DFT results

Formula  Space group  System  Theory  Magnetic moment [μB per atom]  experiment
Cs2IrF6  Fm-3m  +2% biaxial strain in the (111) plane  r2SCAN meta-GGA  0.11  -
Co3Cu3Bi2  Amm2  using the Co3Cu3Sn2 cell parameters  vdW-DF2  0.31  -
Mn2Co3NiAu2N  Fmm2  -  vdW-DF-cx  1.15  -
CsIrF6  R-3m  -  HSEsol  0.25  -
Sm2NiZnO6  C2/m  -  DFT (PBEsol)  1.00  -
MnN2S2  P-3m1  -  r²SCAN+rVV10  0.60  -
Ag3CuRu2  Amm2  +0.75% biaxial strain parallel to (001)  DFT (PBEsol)  0.00  -
Ba5V4NiO15  Cmmm  -  PBE+U  0.16  -
VS2  P-3m1  on the lattice of SeS2  mTASK  0.33  -
FeWO4  P-1  using the CuWO4 cell parameters  BLYP  0.67  -
CrN  I4/mmm  -  GAM  0.00  -
HfV3S5Te3  P3m1  -  DFT-LDA  0.16  -
CrPd6Zn  P4/mmm  all spins aligned parallel  r2SCAN meta-GGA  0.29  -
ZrCrSb  Pnma  uniaxial ε_[010] = +1.6%, ε_⊥ = 0  PBEsol+U  0.00  -
L12 FePd3  -  -  r²SCAN-L  1.07  saturation moment per atom 1.09 μB (experimental moment per formula unit)
C6H23N3NiO7Se  P-1  using the C6H23N3NiO7S cell parameters  B3LYP  0.05  -